Calculated properties

[PBE+D3(BJ)] AlSbNP (P3m1): density = 4.314 g/cm3, mean nearest-neighbor separation = 2.210 angstrom, lattice constant a = 3.304 angstrom, cell parameter along the c axis = 7.886 angstrom, mean bond length between the Al site and its 3 nearest neighbours = 1.913 angstrom
[HSE06@PBE] chalcopyrite ZnSnP₂ (I-42d): theoretical smallest direct gap = 1.661 eV [experiment: band gap 1.66 eV (chalcopyrite, at Γ)]
[LDA] AlB₃N₄ (P-6m2), at p = 4 GPa: theoretical smallest direct gap = 1.877 eV
[MACE-MPA-0 (machine-learned potential)] SrCaCu2O4 (P4/mmm), +0.5% biaxial strain in the (001) plane: E_strained − E_unstrained = 0.706 meV per atom, mean in-plane normal stress in the tension-positive convention = 1.747 GPa
[PET-OMat-S (machine-learned potential)] MoSiC2 (P63mc), +2% uniaxial strain along [0001], other dimensions held: E_strained − E_unstrained = 5.929 meV per atom, uniaxial stress (tension positive) = 7.964 GPa
[GFN1-xTB (tight binding)] Ag₄FCl₃ (P4/mmm), biaxially strained by +1% in the (110) plane: electron effective mass m* = 0.93 m₀
[EAM (force field)] TiCo₂ (Fd-3m), in the ZrCo₂ lattice (remark: without LO-TO splitting): top zone-centre optical mode = 372 1/cm
[WC] L12 MgAg₃: theoretical energy gap = 0.00 eV
[PBEsol+D3] 2H-AlN: volume per atom = 10.4 A^3/atom [experiment: volume 10.43 Å³/atom (diffraction)]
[MACE-MPA-0 (machine-learned potential)] bcc Sb: B0 = 64 GPa [experiment: Sb (R-3m): bulk modulus 38.3 GPa (298 K)]
[PET-OMAD-S (machine-learned potential)] ordered In₀.₈₇₅Al₀.₁₂₅As (Pmm2), biaxially strained by +3% in the (001) plane: E_strained − E_unstrained = 10.51 meV per atom, mean in-plane normal stress in the tension-positive convention = 1.942 GPa
[LDA] HgSe (P3221): volume per atom = 24.3 A^3/atom [experiment: HgSe (F-43m): volume 28.15 Å³/atom (diffraction)]
[MS2] ordered In₀.₇₅Al₀.₂₅Sb₀.₂₅As₀.₇₅ (P3m1): theoretical energy gap = 0.00 eV
[PBE] ordered HfSn₀.₅Ge₀.₅O₄ (Immm): harmonic mean of the directional hole effective masses = 1.691 m₀
[SevenNet-0 (machine-learned potential)] La2MoFePb2 (P-4m2): volume per atom = 25.8 A^3/atom
[PBE] InYAl₄N₆ (Cm) (remark: doubtful): harmonic mean of the directional hole effective masses = 1.714 m₀